formula & space group & case & theory & remark & maximum site-projected spin moment [μB] & experiment \\
\hline
FeOsO4 & C2/m & - & DFT (r2SCAN) & - & 3.960 & - \\
rhombohedral Cr₃Li₂TeO₈ & R3̄m, no. 166 & +0.75% biaxial strain in the (10-10) plane & mBJ & - & 2.695 & - \\
half-Heusler PtGdSb & - & - & PBE0 & - & 6.895 & - \\
tetragonal TiMoTe₄ & P4/mmm, no. 123 & +0.75% biaxial strain in the (001) plane & hybrid DFT (HSE06) & - & 1.905 & - \\
BiMnO3 & R3m & - & DFT-LDA & - & 3.862 & BiMnO3 (monoclinic perovskite, C2): ordered moment 3.2 μB (for Mn, 20 K, neutron powder diffraction) \\
rhombohedral lanthanum ferrite & R3m, no. 160 & - & vdW-DF-C09 & - & 3.514 & LaFeO3 (orthorhombic perovskite, Pnma): ordered moment 4.6 μB (for Fe) \\
cubic Ga₂Co₃CrW₂ & Pn3̄m, no. 224 & - & DFT (PBE) & - & 0.740 & - \\
SnCrTe₃ & - & atomically thin sheet & DFT (PBE) & - & 2.988 & - \\
orthorhombic Mn₃Zr₂Si & Ama2, no. 40 & - & DFT (PBE) & - & 1.330 & - \\
tetragonal gadolinium oxybromide & P4/nmm, no. 129 & - & DFT-LDA & - & 6.875 & - \\
orthorhombic manganese dioxide & Pnnm, no. 58 & - & LAK & - & 2.753 & MnO2 (P42/mnm): ordered moment 2.34 μB (for Mn) \\
rhombohedral FeLa₂CaO₆ & R3̄, no. 148 & +1% uniaxial strain along [0001], other dimensions held & PBE+U & - & 3.738 & - \\
Cd4MnTe5 & Imm2 & - & HSEsol & - & 4.472 & - \\
rhombohedral MnNi₃Mg₃O₈ & R3̄m, no. 166 & - & PBE+U & - & 3.110 & - \\
monoclinic CoInCa₂O₅ & Cc, no. 9 & - & PBE+U & - & 2.950 & - \\
tetragonal NdOI & P4/nmm, no. 129 & at 2 GPa & PBE+D3(BJ) & - & 2.870 & - \\
Cr7Ru6C8 & P6/m & - & DFT (PBE) & - & 3.690 & - \\
Sr2HfMnO6 & P4/mmm & +3% uniaxial strain along [100] & DFT (PBE) & not the ground state & 2.770 & - \\
orthorhombic NbHf₂TiO₈ & Cmm2, no. 35 & - & DFT (PBEsol) & - & 0.446 & - \\
beta-titanium trichloride & - & on the lattice of ZrCl3 & DFT (PBE) & - & 0.215 & - \\
trigonal potassium hexafluororhodate(IV) & P3̄m1, no. 164 & - & r²SCAN+D3(BJ)-ATM & - & 0.588 & - \\
rhombohedral PbNi₃Cs₂F₁₂ & R3̄m, no. 166 & - & DFT (r2SCAN) & - & 1.760 & - \\
monoclinic Mn₂OS & P2₁/m, no. 11 & -0.8% biaxial strain in the (100) plane & DFT (PBE) & - & 4.095 & - \\
orthorhombic Ti₂MoHfO₈ & C222, no. 21 & - & DFT-LDA & - & 0.903 & - \\